DFT results

Task: estimate the HSE06@PBE result for a Zn substitutional on Li (site 1 of 2) in NaLi4F5 (space group I4/mmm) (on 1 of 20 sublattice sites).
Answer: theoretical max. energy gap near EF 6.566 eV, theoretical energy separation between the highest filled and lowest empty states 1.414 eV, net magnetic moment of the simulation cell (spin only) 1 μ_B and highest spin magnetic moment among all atomic sites 0.399 μ_B

Q: What does RPBE give for Au6SbAsS6 (space group R3) (remark: doubtful: it includes the strain energy of another functional's geometry)?
A: The alloy formation enthalpy from the R3c parent compounds Au3AsS3 and Au3SbS3 is 3.574 meV/atom.

Q: What does PBEsol give for KCsSiF6 (space group F-43m)?
A: The εs is 9.0.

Q: What does PET-OMat-S (machine-learned potential) give for Tl3AsSeS2 (space group Cm)?
A: The formation energy per atom is -0.32 eV atom⁻¹.

Task: estimate the PBE result for ZrHfO4 (space group P2_1/m).
Answer: volume 11.4 Å³ per atom

Task: estimate the PET-OMat-S (machine-learned potential) result for a neutral Ba vacancy in Ba2CaOsO6 (space group Fm-3m) (30-atom cell, from the pure elements).
Answer: formation energy E_f 5.39 eV

Q: What does r2SCAN give for Tl2AlInSe4 (space group I-42m)?
A: The maximum zone-centre phonon frequency ω_max of the modelled cell is 356.4 cm^-1.

Q: What does PET-OMAD-S (machine-learned potential) give for the NbTaHfC3(010) surface (space group Imm2) (film thickness 4.5 Å)?
A: The γ_surf is 1.79 J m-2.

Q: What does r2SCAN give for GaLa3Br3 (space group Pm-3m)?
A: The cell parameter a is 6.136 angstrom, the mass per unit volume is 5.219 g cm⁻³, the average nearest-neighbour interatomic distance is 3.068 angstrom and the La–neighbour distance averaged over the 6 closest atoms is 3.068 angstrom.
When it is measured, a = 6.075 Å (diffraction).

Q: What does LDA give for a neutral Se antisite on the Ga site (next to 1 Ga and 3 Se) in a sheet of Ga2TeSe (36-atom simulation cell) (remark: doubtful)?
A: The workfunction is 5.42 eV.

Task: estimate the PET-OMAD-S (machine-learned potential) result for the (010) surface of In2AlPSb2 (space group Cm) (6.6 Å film).
Answer: γ_surf 0.56 J m-2

Q: What does LDA give for the Ir2MoZrSi2(100) surface (space group Pmn2_1) (film thickness 3.8 Å)?
A: The theoretical bandgap energy is 0.00 eV.